Computed values

| Formula | Symmetry | System | Theory | Remark | Result | observed |
|---|---|---|---|---|---|---|
| rutile vanadium dioxide | P4₂/mnm, No. 136 | (100) facet, 6.9 Å thick layer | DFT-PBE | - | surface energy γ 0.54 J/m² | - |
| InAl₃Sb₃N | R3m, No. 160 | - | DFT-PBEsol | - | volume 24.6 A^3/atom | - |
| AlInSeTe | P3m1, No. 156 | - | PBE0@PBE | - | calculated E_g 1.72 eV | - |
| Zn₂MgO₃ | Imm2, No. 44 | (010) facet, 19.6 Å thick layer | DFT-HSE06 | - | calculated E_g 3.12 eV | Zn2MgO3 (alloy, P63mc): band gap 3.99 eV (film, optical transmission) |
| AlTaO₄ (aluminum tantalate) | P2/c, No. 13 | (001) facet, 9.9 Å thick layer | HSE06@PBE | - | E_vac − E_CBM 3.19 eV | - |
| α-titanium | - | (101̄0) facet, 10.2 Å thick layer | DFT-PBEsol | - | N(E) within ~0.2 eV of E_F 1.706 states/eV per atom | - |
| Cs2PdHgI6 | I4/mmm | neutral Hg-on-Pd antisite, 40-atom cell, from the pure elements | DFT (LDA) | doubtful: it includes the strain energy of another functional's geometry | formation energy -0.05 eV | - |
| NbSSe | P3̄m1, No. 164 | 2D sheet, 4-layer slab | DFT (LDA) | - | N(E) within ~0.2 eV of E_F 0.871 states/eV per atom | - |